DFT results

1. MgZn3O4 (Pmm2), -1.6% uniaxial strain along [100]: DFT-PBE effective mass of electrons 0.20 m_0
2. ZrTi2VSi4 (Pmmm): r²SCAN+D3(BJ)-ATM formation energy from the elements -0.47 eV atom⁻¹
3. Cs2I6PbSn (P4/mmm, tetragonal): PET-MAD-S 1.6 (machine-learned potential) arithmetic mean of the Voigt and Reuss shear moduli 7.53 GPa, Hill-averaged Young's modulus 19.41 GPa, elastic constant C11 24.97 GPa, elastic constant C12 16.47 GPa, elastic constant C13 4.63 GPa, elastic constant C33 36.80 GPa
4. HfO4Zr (R-3m, rhombohedral), under 4.5 GPa pressure: AM05 computed smallest direct gap 3.646 eV
5. BaBiFeO6Sr (F-43m, cubic): HSE03 (remark: not the ground state) net magnetization 0.31 μ_B/atom
6. Ag4I5Na (C2/m, monoclinic): GFN1-xTB (tight binding) bulk modulus B_0 47 GPa
7. InO4Ta (P-4m2, tetragonal): MACE-MPA-0 (machine-learned potential) formation energy from the elements -2.38 eV atom⁻¹
8. cubic CTi2, under biaxial strain of +3% in the (001) plane, other dimensions fixed: DFT-PBEsol density of states within about 0.4 eV of the Fermi energy 0.555 states/eV per atom
9. ZrTi5N4O6 (Cm), -0.5% biaxial strain in the (001) plane: DFT-PBE longest center-to-vertex distance in the Zr coordination polyhedron 2.273 Å, lattice strain Δd/d_0 of the (001) planes 0.328 %
10. BInP2 (P-4m2, tetragonal): DFT-PBEsol formation energy from the elements 0.05 eV atom⁻¹
11. GeSi3 (P2/m), -0.8% biaxial strain in the (100) plane: DFT-r2SCAN lattice parameter a 6.737 Å, lattice constant b 3.858 Å, c 6.671 Å, crystallographic density D_x 3.182 g/cm³, mean nearest-neighbour (NN) spacing 2.357 Å, shortest Si–neighbor distance in the first coordination shell 2.345 Å
12. half-Heusler FeNiSb: DFT-PBEsol (remark: not the ground state) frequency of the lowest Γ-point optical mode (negative values denote imaginary frequencies) 168.6 cm-1
13. BaSrTi2O6 (P4mm): DFT-PBE effective mass of electrons 0.63 m_0
14. h-BN (P63/mmc): DFT-HSE06 computed band-gap energy 4.81 eV [measured: band gap = 5.8 eV (hexagonal, direct)]
15. O3SnZn (C2/m, monoclinic), +1.5% [100]/[010] shear strain: DFT-PBE effective mass of electrons 0.16 m_0
16. hcp Nb (P63/mmc): DFT (LDA) density of states within about 0.2 eV of the Fermi energy 1.332 states/eV per atom, mean Fermi velocity ⟨v_F⟩ 4.951 10⁵ m/s
17. S3SeSn2, 2D sheet: GLLB-SC hole effective mass (harmonic mean over directions) 0.511 m_0
18. wurtz-stannite AgCd2GaS4: DFT-PBEsol formation energy from the elements -0.58 eV atom⁻¹
19. O3W (Pbca, orthorhombic), under uniaxial strain of +2% in the [001] direction: LAK computed smallest direct gap 1.821 eV [measured: unstrained O3W (P21/c): smallest direct gap = 3.5 eV (direct optical gap, photoelectrochemical)]
20. S4SnV (Cmmm, orthorhombic), under 3 GPa pressure: DFT-PBEsol cell volume per atom 19.5 Å3/atom
21. CuAl2-type CrSb2 (I4/mcm), no spin: DFT-PBE lattice parameter a 6.465 Å, c 5.597 Å, crystallographic density D_x 8.389 g/cm³, mean nearest-neighbour (NN) spacing 2.801 Å [measured: CrSb2 (loellingite, Pnnm): density = 7.24 g/cm³]
22. AsCo2Cu2Sb (P4mm, tetragonal), under uniaxial strain of +0.75% in the [110] direction: DFT-PBE mean transverse normal strain -0.209 %
23. CGe2Si2 (R3m, rhombohedral): PBE+D3(BJ) density of states within about 0.2 eV of the Fermi energy 0.141 states/eV per atom
24. B4CoLu2Ru5 (Cmmm, orthorhombic), (010) in-plane biaxial strain of +2%: DFT-PBEsol cell volume per atom 12.6 Å3/atom
25. As3Cu8Sb (Amm2, orthorhombic): DFT-PBE cell volume per atom 15.0 Å3/atom
26. N3NbTaTi (P-6m2, hexagonal), under uniaxial strain of -1% in the [11-20] direction: DFT-PBE mean transverse normal strain 0.225 %
27. In4PSb3 (Pmm2): PET-MAD-S 1.6 (machine-learned potential) arithmetic mean of the Voigt and Reuss shear moduli 22.24 GPa, Hill-averaged Young's modulus 57.66 GPa
28. SnGe3 (P-4m2), +2% biaxial strain in the (100) plane: DFT (LDA) frequency of the lowest Γ-point optical mode (negative values denote imaginary frequencies) 67.42 cm-1
29. calcio-olivine (Ca2O4Si): DFT-PBEsol cell volume per atom 13.6 Å3/atom [measured: volume = 13.72 Å³/atom (diffraction)]
30. zincblende AlAs, (001) in-plane biaxial strain of -4.5%: CHGNet 0.3.0+D3(BJ) (machine-learned potential) cell volume per atom 22.1 Å3/atom [measured: unstrained AlAs (F-43m): volume = 22.67 Å³/atom (diffraction)]
31. CaCo2O4 (Fd-3m, cubic): DFT-r2SCAN formation energy from the elements -1.84 eV atom⁻¹
32. layered perovskite F4K2Mn: DFT-HSE06 largest atomic spin magnetic moment 4.603 Bohr magnetons [measured: ordered moment = 4.54 μB (K2NiF4 type, single crystal, for Mn, 4.2 K, neutron scattering)]